With r2SCAN meta-GGA, we obtain for MnRhCoSi (F-43m) (-3% biaxial strain in the (001) plane, other dimensions held) a mean in-plane normal stress in the tension-positive convention of -17.32 GPa.

With r2SCAN meta-GGA, we obtain for Cd4AsSe2I (Fmm2) a calculated energy gap of 0.83 eV.

Calculations on AgCd2GaSe4 (Cm) (+2% biaxial strain in the (010) plane) with DFT (PBEsol) yield a ΔE vs. the undeformed cell of 4.488 meV per atom and a mean in-plane normal stress in the tension-positive convention of 1.473 GPa.

Calculations on Co3Pt5 (Cmmm) (spins antiparallel between neighbouring (100) planes) with DFT (PBEsol) yield a calculated energy gap of 0.00 eV.

With GFN1-xTB (tight binding), we obtain for GaBi4Se7 (P-3m1) (remark: without LO-TO splitting) a highest-frequency Γ mode without LO–TO splitting of 226 cm^-1.

Calculations on Au2Ag6Bi (Immm) with r2SCAN meta-GGA (remark: doubtful: the k-mesh, or the interpolation on it, may be too coarse) yield a unit-cell edge length a of 3.093 Å, a lattice parameter b of 8.897 Å, a c lattice constant of 12.30 Å and a longest center-to-vertex distance in the Bi coordination polyhedron of 3.093 Å.

With r2SCAN meta-GGA, we obtain for WAlO4 (Immm) a calculated energy gap of 0.00 eV.

Calculations on Nb2MoTe6 (C2/m) (biaxial ε∥ = -0.5%, (100) plane) with rev-vdW-DF2 yield a DOS within ~0.2 eV of EF of 0.382 states/eV per atom, a ΔE vs. the undeformed cell of 0.480 meV per atom and a mean in-plane normal stress in the tension-positive convention of -0.438 GPa.

Calculations on Co3AgPd2Sb6 (R-3) with OFR2 yield a calculated energy gap of 0.00 eV.

With HSE06 hybrid DFT, we obtain for CuAlSSe (Pc) (P1-type order, 50% pairs of dissimilar atoms) a volume per atom of 20.2 Å^3/atom.

With r2SCAN meta-GGA, we obtain for AgAuIn4 (Amm2) a formation energy per atom of -0.08 eV per atom.

Calculations on MoCoSi (F-43m) with DFT (PBEsol) yield a volume per atom of 13.8 Å^3/atom.

Experimentally, Ba2YNbO6 (Fm-3m) has a band gap of 3.8 eV (powder, diffuse reflectance). Calculations on Ba2YNbO6 (Fm-3m) with DFT-LDA yield a calculated lowest direct bandgap of 3.063 eV.

Calculations on Pb2GeBr6 (R-3m) with HSE06 hybrid DFT (remark: doubtful) yield a hole effective mass mh* harmonically averaged over directions of 1.878 m0.

With M11-L, we obtain for Si2PN3 (P21) a hole effective mass mh* harmonically averaged over directions of 0.935 m0 and a median optical transition energy E_med of 6.948 eV.

With DFT (PBEsol), we obtain for Ti2Mn2Ir2AlGe (P-4m2) a DOS within ~0.2 eV of EF of 0.703 states/eV per atom, a spin polarization near EF of -48.82 % and a maximum spin magnetic moment on a single atom of 0.409 μB.

With B3LYP, we obtain for Mg2SnCdSe4 (C2/m) (+1.5% biaxial strain parallel to (010), zero out-of-plane strain) a calculated lowest direct bandgap of 2.496 eV.

Calculations on PtAu2Fe4 (Cmmm) with r2SCAN meta-GGA yield a magnetic moment per atom of 1.74 μ_B/atom.

Calculations on NbPtSe2Te2 (P-3m1) with HSE06 hybrid DFT (remark: doubtful: it includes the strain energy of another functional's geometry) yield a formation energy per atom of -0.50 eV per atom.

Calculations on CsK2InBr4 (I4/mmm) with DFT (PBEsol) yield a calculated lowest direct bandgap of 2.487 eV.

Calculations on NaSrHfNbO6 (F-43m) (biaxial ε∥ = +3%, (001) plane) with r2SCAN meta-GGA yield an electron effective mass of 0.56 m0.

With r2SCAN-L, we obtain for TaTi3C2Ge2 (Pmm2) (+1.6% uniaxial strain along [001]) a reflectivity at 589 nm of 47.50 %, a real part of the complex refractive index at 589 nm of 3.699, an extinction coefficient at 589 nm of 2.471, a real part of the complex refractive index at 193 nm of 1.365 and an extinction coefficient at 193 nm of 2.545.

With SevenNet-0 (machine-learned potential), we obtain for ErNiGa5 (P4/mmm) a Voigt–Reuss–Hill shear modulus of 24.16 GPa, an isotropic Young's modulus in the Voigt–Reuss–Hill (VRH) scheme of 65.58 GPa, a second-order elastic constant C11 of 111.4 GPa, a second-order elastic constant C12 of 55.44 GPa, a second-order elastic constant C13 of 59.99 GPa and a second-order elastic constant C33 of 114.8 GPa.

With DFT (PBEsol), we obtain for Ba2LaAcO4Br2 (Amm2) (lattice fixed to that of Ba2LaAcO4I2) a lowest photon energy hν with α ≥ 10 μm⁻¹ of 4.365 eV, a reflectivity at 589 nm of 12.95 %, a real part of the complex refractive index at 589 nm of 2.124, an extinction coefficient at 589 nm of 0.000, a real part of the complex refractive index at 193 nm of 2.340 and an extinction coefficient at 193 nm of 1.197.

Calculations on Co3Cu3Al2 (Amm2) (biaxial ε∥ = -0.75%, (001) plane) with DFT (PBEsol) yield a longest center-to-vertex distance in the Al coordination polyhedron of 2.575 Å and a (001) out-of-plane strain of 0.723 %.

With HISS, we obtain for TaRu2Al5 (I4/mmm) a calculated energy gap of 0.00 eV.

Calculations on ordered In0.5Ga0.5BAs2 (Cm) (at a pressure of 10 GPa) with HSE06 hybrid DFT yield a calculated energy gap of 0.66 eV.

As measured, unstrained URhAl (ZrNiAl type, P-62m) has an ordered moment of 0.94 μB (for U, polarized neutron diffraction). Calculations on URhAl (P-62m) (under uniaxial strain of +2.25% in the [0001] direction, other dimensions fixed) with HISS yield a DOS within ~0.2 eV of EF of 0.447 states/eV per atom, a spin polarization near EF of 8.20 % and a maximum spin magnetic moment on a single atom of 1.992 μB.

Calculations on RuNi3Cu4 (Cmm2) with r2SCAN meta-GGA yield a formation energy per atom of 0.14 eV per atom.

With HSE06 hybrid DFT, we obtain for Y2SnN (P63/mmc) a DOS within ~0.2 eV of EF of 0.246 states/eV per atom.

Calculations on Pd9Pb2Ge (P-3m1) with DFT (PBEsol) yield a DOS within ~0.4 eV of EF of 0.437 states/eV per atom.

Calculations on Cu2MnTiS4 (Fmm2) (lattice fixed to that of Cu2MnZrS4) with AM05 yield a hole effective mass mh* harmonically averaged over directions of 0.944 m0 and a maximum spin magnetic moment on a single atom of 4.132 μB.